We ran LDA on Te substituting for Se in TiSnS3Se (space group P3m1) (1 in 4) (remark: doubtful: it includes the strain energy of another functional's geometry) and found that its substitutional energy is 0.43 eV.

We ran PBEsol on Bi3SSe2 (space group P-3m1, trigonal) (remark: without LO-TO splitting) and found that its top zone-centre optical mode is 194 1/cm.

When the (100) surface of cotunnite-type CaH2 (space group Pnma) (11.8 Å film) is calculated with PBE+D3, the IP is 5.62 eV.

We ran LDA on a (0001) slab of alpha2-trititanium aluminide (9.2 Å thick film) (remark: doubtful: it includes the strain energy of another functional's geometry) and found that its surface formation energy is 2.22 J/m2.

We ran PBEsol0 on ordered Cd0.25Zn0.75S (space group P3m1, trigonal) and found that its calculated width of the largest electronic gap close to E_F is 3.209 eV and its calculated electronic gap between occupied and empty levels is 3.209 eV. In experiments on Cd0.25Zn0.75S (alloy, P63mc), the band gap is 3.2 eV (film, optical absorption).

When the (101) surface of Hf2Si (space group I4/mcm) (4.0 Å film) is calculated with LDA, the surface formation energy is 2.43 J/m2.

We ran PBEsol on Ga3Al2AsSb4 (space group Imm2) (remark: doubtful: the gap is so narrow that the bands may be inverted) and found that its m_h* (harmonic average over directions) is 0.070 m_e.

When CsKAgSbCl6 (space group F-43m) is calculated with revPBE+D3(BJ), the transverse sound velocity v_t of the polycrystalline aggregate is 1.774 km s⁻¹ and the Debye temperature from elastic constants is 189.2 K.

We ran LDA on Cl at the Se position (site 5 of 5) in ordered NbS0.75Se1.25 (space group P3m1, trigonal) (on 1 of 15 sublattice sites) (remark: doubtful) and found that its density of states within about 0.4 eV of the Fermi energy is 0.683 states/eV per atom.

We ran vdW-DF2 on the (110) surface of V2N (space group I41/amd) (7.0 Å film) and found that its density of states within about 0.2 eV of the Fermi energy is 0.958 states/eV per atom.

We ran r2SCAN on a (010) slab of ordered In0.4Ga0.2Al0.4P (space group Cm, monoclinic) (4.0 Å thick film) and found that its electron affinity is 3.65 eV.

We ran rSCAN on RbGa3 (space group I-4m2) (remark: doubtful: the k-points may have missed a band edge, or a crossing of bands) and found that its calculated band gap is 0.39 eV.

When the (001) surface of alpha-cristobalite GeO2 (space group P41212) (14.4 Å film) is calculated with SCAN (remark: doubtful: it includes the strain energy of another functional's geometry), the surface formation energy is 1.71 J/m2.

We ran SevenNet-l3i5 (machine-learned potential) on ordered TlGaTe0.5Se1.5 (space group Fmm2, orthorhombic) and found that its ΔE_f is -0.52 eV atom⁻¹.

We ran r2SCAN on a neutral Zr vacancy defect in lithium zirconium nitride (Li2ZrN2) (space group P-3m1, trigonal) (supercell size: 45 atoms) (remark: doubtful: the moment doesn't fit the electron count, so bands are partly filled on this k-mesh) and found that its net spin magnetic moment per cell is 3.553 μB and its largest atomic spin magnetic moment is 0.313 μB.

When a (010) slab of AsLaTe (space group Pnma, orthorhombic) (8.3 Å thick film) is calculated with r2SCAN, the average nearest-neighbor distance is 2.799 angstrom, the vertical distance between the film's topmost and bottommost nuclei is 6.554 angstrom and the shortest nearest-neighbor distance is 2.424 angstrom.